First-principles data

Task: estimate the PBEsol result for monoclinic InAl4BiSb4 (space group Cm, no. 8) (remark: without LO-TO splitting).
Answer: highest Γ-point phonon frequency 310 cm^-1

Q: What does HSE06 give for hexagonal Ni3Sn (space group P63/mmc, no. 194) ((10-10) plane strained biaxially by -0.8%) (remark: without LO-TO splitting)?
A: The highest Γ-point phonon frequency is 273 cm^-1.

Q: What does PBEsol give for orthorhombic Zn4SeTe3 (space group Cmmm, no. 65) (remark: without LO-TO splitting)?
A: The highest Γ-point phonon frequency is 160 cm^-1.

Q: What does PET-MAD-S 1.6 (machine-learned potential) give for orthorhombic Al3Ni2 (space group Immm, no. 71) (remark: without LO-TO splitting)?
A: The highest Γ-point phonon frequency is 370 cm^-1.

Task: estimate the PBEsol result for wurtzite CdTe (space group P63mc) (remark: without LO-TO splitting).
Answer: highest Γ-point phonon frequency 145 cm^-1
In the lab, CdTe (F-43m) shows a highest zone-centre phonon of 141 cm⁻¹ (Raman scattering).

Q: What does PET-OMAD-S (machine-learned potential) give for rhombohedral zinc sulfide (ZnS) (space group R3m, no. 160) (under biaxial strain of +4.5% in the (0001) plane, other dimensions fixed) (remark: without LO-TO splitting)?
A: The highest Γ-point phonon frequency is 311 cm^-1.
Experiment gives unstrained ZnS (F-43m) a highest zone-centre phonon of 277 cm⁻¹ (Raman scattering at room temperature).

Task: estimate the PBEsol result for cubic K2YO6I (space group Fm-3m, no. 225) (remark: without LO-TO splitting).
Answer: highest Γ-point phonon frequency 780 cm^-1

Q: What does r²SCAN give for monoclinic Na6Ga2As3P (space group Cm, no. 8) (remark: without LO-TO splitting)?
A: The highest Γ-point phonon frequency is 293 cm^-1.

Task: estimate the PET-OMat-S (machine-learned potential) result for tetragonal Cs2ZnGeTe4 (space group I-42m, no. 121) (remark: without LO-TO splitting).
Answer: highest Γ-point phonon frequency 222 cm^-1

Task: estimate the r²SCAN result for trigonal Ta2Ru (space group P-3m1, no. 164) (remark: without LO-TO splitting).
Answer: highest Γ-point phonon frequency 207 cm^-1

Q: What does PBEsol give for orthorhombic Zn2Cd2SSe2Te (space group Amm2, no. 38) (remark: without LO-TO splitting)?
A: The highest Γ-point phonon frequency is 254 cm^-1.

Q: What does PET-OMat-S (machine-learned potential) give for hexagonal BaPtZn (space group P63/mmc, no. 194) (+2% strain along the [11-20] axis, no transverse cell relaxation) (remark: without LO-TO splitting)?
A: The highest Γ-point phonon frequency is 155 cm^-1.